Simulation summary

crystal  symmetry  system  theory  remark  formation energy per atom [eV per atom]  expt.
Ni3Ti-type Pd3Zr  -  -  r2SCAN+SOC  -  -0.9  formation enthalpy -338 kJ/mol, or -0.875 eV per atom
Ti6CuGa2  P-62m  -  r2SCAN+SOC  -  -0.3  -
Ga2PSb  Pmn21  -  PBEsol  -  -0.2  -
NiPdTaTe3  P21/m  2D sheet, 1-layer  LDA  doubtful: it includes the strain energy of another functional's geometry  -0.2  -
Nb2TiGe2  P4/mbm  -  PBEsol  -  -0.6  -
Al2PdPt8  C2/m  -  r2SCAN+SOC  doubtful: it includes the strain energy of another functional's geometry  -0.5  -
Mo2SSe2Te  C2/m  -  LDA  doubtful: it includes the strain energy of another functional's geometry  -0.7  -
S7Sn4Te  Pm  -  HSE06+D3(BJ)  -  -0.5  -
LiCaBi  Pnma  -  PBEsol  -  -0.9  -
AgPd2Zr  P4/mmm  -  vdW-DF-cx  doubtful: it includes the strain energy of another functional's geometry  -0.5  -
GaGdPd2Si2  Cmmm  -  PET-OMat-S (machine-learned potential)  -  -0.7  -
HfIn2Nb3  P1  -  r2SCAN  -  -0.1  -
BTa  Cmcm  -  BEEF-vdW  doubtful: it includes the strain energy of another functional's geometry  -0.8  -
Hf4TeS3H4Br4  R3m  -  optPBE-vdW  -  -1.3  -
Bi3InPd4  Imm2  -  r2SCAN+SOC  doubtful: it includes the strain energy of another functional's geometry  -0.3  -
In6GaAs2PSb4  Cm  -  PBEsol  -  -0.1  -